## HfGeO4 (100) surface (Cmmm), 13.1 Å film
optB86b-vdW results
ionization energy: 8.1 eV

## ordered BiSbSe1.5Te1.5 (010) surface (Cm), 6.3 Å film
GGA-PBE results
ionization energy: 4.8 eV

## Ta2O5 (Cmmm), (010) surface, 19.7 Å film
PW91 results
ionization energy: 5.7 eV

## WZ GaAs (10-10) surface, 10.3 Å film
GGA-PBEsol results
ionization energy: 4.9 eV
experimental value: GaAs (F-43m): ionisation energy 5.56 eV

## ordered Ga0.5Al0.5N, film, in (110) orientation,, about 10 Å thick ({100} on the underlying cubic axes)
HSE06@PBE results
ionization energy: 5.1 eV

## TiGe2O6 (001) surface (C2), 17.3 Å film
GGA-PBEsol results
ionization energy: 8.4 eV

## 2H-SnS2 (P-3m1), ultrathin sheet, 2 layers
rev-vdW-DF2 results
ionization energy: 6.9 eV
experimental value: SnS2 (P-3m1): ionisation energy 6.54 eV

## ordered Ba0.5Ca0.5F2 (11-20) surface (R-3m), 8.4 Å film
PBE+D3(BJ) results
ionization energy: 6.4 eV

## Na2ZnGeO4 (110) surface (C2221), 10.9 Å film
GGA-PBEsol results
ionization energy: 5.5 eV

## cubic BaF2 (111) surface (Fm-3m), 14.5 Å film
HSE results
ionization energy: 8.7 eV

## MgI2, ultrathin sheet
HSE results
ionization energy: 7.2 eV

## ordered CdS0.8Se0.2 (100) surface (Imm2), 8.3 Å film
GGA-PBE results
ionization energy: 6.0 eV

## ordered GaP0.5As0.5 (100) surface (P-4m2), 17.7 Å film
LDA results
ionization energy: 5.2 eV

## Sn2GeSb6Te12, ultrathin sheet
GGA-PBE results
ionization energy: 4.9 eV

## AlCl3 (C2/m), ultrathin sheet, 1 layer
PBE+D3(BJ) results
ionization energy: 7.9 eV

## GeTe, (11-20) film, about 8 Å thick, with Pb for the outermost Ge
HSE results
ionization energy: 4.5 eV

## α-GeSe (Pnma), sheet, 1 layer
r2SCAN+rVV10 results
remark: doubtful: it relaxed to a cell whose proportions differ from the given one's by over 8%
ionization energy: 4.9 eV
experimental value: GeSe (orthorhombic layered, Pnma): ionisation energy 5.48 eV (XPS)

## Pt3SSe5, ultrathin sheet
HSE results
remark: doubtful
ionization energy: 6.1 eV

## ordered W0.5Mo0.5O3 (Pmc21), ultrathin sheet, 2 layers
HSE06@PBE results
remark: doubtful
ionization energy: 10.0 eV

## NaLaO2 (11-20) surface (R-3m), 7.2 Å film
LDA results
ionization energy: 4.0 eV

## LaTaO4 (P2/c), (010) surface, 17.0 Å film
r²SCAN results
ionization energy: 7.0 eV

## BiSbTe3 (R-3m), ultrathin sheet, 2 layers
LDA results
ionization energy: 5.0 eV

## ordered W0.75Mo0.25S1.75Te0.25 (Cm), ultrathin sheet, 1 layer
PBE0@PBE results
remark: doubtful
ionization energy: 5.9 eV

## Mg2PCl (11-20) surface (P-6m2), 9.0 Å film
GGA-PBE results
ionization energy: 5.0 eV